Simulation summary

- zinc monosulfide [P3m1]: DFT-r2SCAN shear elastic modulus 35.7 GPa, Young's modulus E 92.9 GPa, Poisson's ratio 0.30, crystal density 4.13 g/cm³, K 78.5 GPa, universal anisotropy 0.24; vs experimental value: ZnS (F-43m): shear modulus 30.9 GPa (isotropic average of measured elastic constants); ZnS (phase not stated): density 3980 kg/m³, or 3.98 g/cm³ (298 K), bulk modulus 77.1 GPa; ZnS (sphalerite, F-43m): Poisson's ratio 0.31; ZnS (zincblende, F-43m): Young's modulus 75 GPa
- La2RhPt3P4 [P-4m2]: DFT-r2SCAN nearest-neighbour bond length d(Pt–P) 2.41 angstrom, nearest-neighbour bond length d(Rh–P) 2.49 angstrom, nearest-neighbour bond length d(La–P) 3.20 angstrom
- La6Sb2AsTe3 [C2/m]: r²SCAN+rVV10 Te-5s N(E_F) per eV per Te atom 0.002, Te-5p N(E_F) per eV per Te atom 0.067
- MnScInSe3 [Cmcm]: DFT-HSE06 computed energy gap 1.68 eV
- SrIrF6 [R-3]: DFT-r2SCAN convex hull distance ΔE_hull 34 meV atom⁻¹, cohesion energy 4.42 eV atom⁻¹, crystal density 5.12 g/cm³, E_form (SOC) -2.681 eV atom⁻¹
- SrFeNiP2 [I-4m2]: DFT-r2SCAN net magnetization 0.00 μB per atom
- AgAu6Zn2 [P-62m]: DFT-r2SCAN nearest-neighbour bond length d(Au–Zn) 2.65 angstrom, nearest-neighbour bond length d(Ag–Au) 2.83 angstrom
- RbRhPuS3 [P2_1/m]: r²SCAN+rVV10 cell volume per atom 26.1 Å³ per atom
- Ce3NbO6Cl3 [P63/m]: r²SCAN+U net magnetization 0.15 μB per atom
- C21H36O8 [P1]: DFT-HSE06 computed minimum direct band gap 6.36 eV, computed band gap with SOC 6.36 eV
- La4Y3ScTe8 [R-3m]: r²SCAN+rVV10 5d-projected electron count per La site in the occupied bands 2.3, 4f-projected electron count per La site in the occupied bands 0.2, La 4f-band center vs. E_F (occupied states) -1.90 eV, 4d-projected electron count per Y site in the occupied bands 2.2, 3d-projected electron count per Sc site in the occupied bands 1.9, Sc 3d-band center vs. E_F (occupied states) -2.56 eV
- SrCuAuSi2 [I-4m2]: DFT-r2SCAN computed band gap with SOC 0.00 eV
- vanadium dioxide fluoride [Pbcm]: r²SCAN+rVV10 m_e* along c 3.3 m0, m_e*[010] 9.3 m0
- PdAu2Zn4 [Cmmm]: DFT-r2SCAN DOS at E_F with SOC 0.31 per eV per atom
- Ti5NbRh6 [Immm]: DFT-r2SCAN ε_1 at 633 nm -1.2, imaginary part of the dielectric function at 633 nm 27
- La3YTe6 [P2_1/c]: r²SCAN+rVV10 m_e* (3° from [100]) 0.83 m0, effective electron mass at 3° to the ab-plane normal 1.2 m0, m_e*[010] 1.9 m0
- InGa3Sn [P-1], 119Sn Mössbauer spectrum: DFT-r2SCAN Sn isomer shift δ (vs. CaSnO3 or SnO2) 2.55 mm/s, Mössbauer quadrupole splitting of tin 0.70 mm/s, main component V_zz of the EFG tensor at Sn -8.24 ×10²¹ V/m², asymmetry parameter of the electric field gradient at Sn 0.33
- Y2N [P-3m1]: r²SCAN+rVV10 reflectance at 450 nm 22 %, reflectance at 550 nm 23 %, reflectance at 633 nm 32 %, reflectance at 650 nm 39 %
- UCrP [P2_1/m]: DFT-r2SCAN nearest-neighbour bond length d(Cr–P) 2.42 angstrom, distance between nearest uranium atoms 2.54 angstrom
- Ti2PdAu6 [C2/m]: DFT-r2SCAN mean Ti Bader volume 10.2 Å³, mean Pd Bader volume 16.5 Å³, mean Au Bader volume 19.0 Å³
- Zr3GeAs2 [Immm]: DFT-r2SCAN main component V_zz of the EFG tensor at Ge 1.06 ×10²¹ V/m², asymmetry parameter of the electric field gradient at Ge 0.12, magnitude of the Ge quadrupole coupling constant 5.02 MHz, highest ν_NQR(Ge) 0.836 MHz, main component V_zz of the EFG tensor at As -0.70 ×10²¹ V/m², asymmetry parameter of the electric field gradient at As 0.08
- ZnCr2F12 [P-1]: r²SCAN+U+rVV10 μ_Cr 0.85 Bohr magnetons
- Y3PtGe3 [C2/m]: DFT-r2SCAN product of resistivity and electron mean free path along the least favourable axis 34.3 ×10⁻¹⁶ Ω m²
- CePd2Al3 [P6/mmm]: DFT-r2SCAN nearest-neighbour bond length d(Pd–Al) 2.64 angstrom, nearest-neighbour bond length d(Ce–Pd) 3.14 angstrom